Within HSE06 hybrid DFT, Mn$_{3}$ReO$_{6}$ in No. 1 is found to have a maximum absolute local magnetic moment on Mn (atomic-sphere integration) of 4.20 μ_B and a maximum absolute local magnetic moment on Re (atomic-sphere integration) of 0.41 μ_B. Measurements on Mn3ReO6 (P21/c) find an ordered moment of 4.5 μB (for Mn, the largest, on the perovskite's A sites, at 10 K, by neutron diffraction, on a powder). Measurements on Mn3ReO6 (P21/c) find an ordered moment of 1 μB (for Re, 10 K, powder neutron diffraction).
LiIrTeO$_{6}$ in No. 163 was studied in HSE06 hybrid DFT, where its maximum absolute local magnetic moment on Ir (atomic-sphere integration) equals 0.89 μ_B and its maximum absolute local magnetic moment on O (atomic-sphere integration) equals 0.11 μ_B.